First-principles data

At the r2SCAN+U level, F₆MgMnRb₂ [#225] (temperature: 300) (remark: without scattering by spins) shows a largest eigenvalue of κ_lat (r2SCAN+U, phonon BTE, T = 300 K) of 3.34 W/(m·K), a κl,avg (300 K, isotopically pure, BTE, r²SCAN+U) of 3.35 W/(m·K), a BTE-calculated LTC along the a axis at 300 K using r2SCAN+U of 3.34 W/(m·K), a lattice thermal conductivity along the b axis at 300 K (BTE, r2SCAN+U) of 3.34 W/(m·K) and a c-axis lattice thermal conductivity at 300 K from the Boltzmann transport equation with r2SCAN+U of 3.34 W/(m·K).
At the r2SCAN+U level, O₄RhV [#78] shows a calculated density of 5.86 g/cm³ and an E_compound − E_competing phases of 15 meV atom⁻¹.
According to r²SCAN, As₂Be₃Se₂ [#141] has a cell volume per atom of 18.0 Å3/atom.
According to r²SCAN, spinel Ga₂MgO₄ [#227] (temperature: 300) has a κL,c(300 K) from DFT (r2SCAN) + phonon BTE of 22.45 W/(m·K) and a κL(isotopically pure)/κL(natural) − 1 (r2SCAN, 300 K) of 1.1 %. In the lab, it shows a thermal conductivity of 16.26 W/(m K) (spinel, single crystal, 298 K).
At the r²SCAN level, VReB2 [Amm2] shows a cell volume per atom of 9.4 Å3/atom.
According to r2SCAN+rVV10, WMoTe2S2 [Pmc21] has a calculated density of 7.75 g/cm³ and an E_compound − E_competing phases of 97 meV atom⁻¹.
At the r²SCAN level, the (11-23) face of TiW₃ [#166] shows a work function of 4.18 eV.
At the HSEsol level, As₂CdSi [#26] shows a magnetic moment per atom of 0.00 μB/atom.
At the r²SCAN level, the (201) face of AgO [#131] shows a surface energy per unit area of 0.66 J/m².
At the r²SCAN level, the (001) face of Hf₂N₃Nb₃O₉Ti [#4] shows a surface energy per unit area of 1.15 J/m².
At the HSE06 level, Al₂KO₄Tl [#61] shows a theoretical band-gap energy of 4.03 eV.
At the strained cells' stresses (r2SCAN) level, AlGaO₃ [#148] (temperature: 300, bands: hse06, carriers: electrons, doping: 19) shows an AMSET input longitudinal modulus of 414 GPa.
According to r²SCAN, Ba2ZnAs2 [Ibam] has a cell volume per atom of 30.7 Å3/atom. Measurements on it find a volume of 30.14 Å³/atom (200 K, diffraction).
At the Boltzmann equation in r2SCAN level, Ge₂O₆Si [#136] (temperature: 300) shows an average lattice thermal conductivity at 300 K from the Boltzmann transport equation with r2SCAN of 36.35 W/(m·K), a lattice thermal conductivity along the least conductive direction at 300 K (r2SCAN) of 33.3 W/(m·K), a ratio of κL in the most conductive direction to that in the least conductive at 300 K (Boltzmann transport, r²SCAN) of 1.27, a mean ratio of phonon line width to phonon frequency at 300 K (DFT-BTE, r2SCAN) of 0.74 % and a relative coherence contribution to the lattice thermal conductivity at 300 K (BTE, r2SCAN) of 1.36 %.
At the r2SCAN+rVV10 level, Al₂Ca₄Ge₂O₁₂ [#1] shows a formation energy from the elements of -2.73 eV per atom.
According to r²SCAN, Li₂MgSe₂ [#160] has a clamped-ion permittivity ε∞ computed with the r2SCAN functional of 4.57.